Simulation summary

At the DFT (LDA) level, a 2D sheet of 1T-TiTe2 [P-3m1] (number of layers: 4) shows a calculated band gap of 0.00 eV. In experiments on bulk TiTe2 (P-3m1), the band gap is 0 eV (metallic, no gap).

According to HSE06@PBE, MgZnGe2O6 [R3] has a calculated band gap of 4.52 eV.

At the DFT-PBEsol level, the (0 0 1) surface of baddeleyite (ZrO2) (slab thickness = 5.2 Å) shows a calculated band gap of 3.93 eV. Experimentally, bulk ZrO2 (P21/c) has a band gap of 5.5 eV.

At the DFT-HSE06 level, the (11-20) surface of In2NP [P3m1] (slab thickness = 7.8 Å) shows a calculated band gap of 1.21 eV.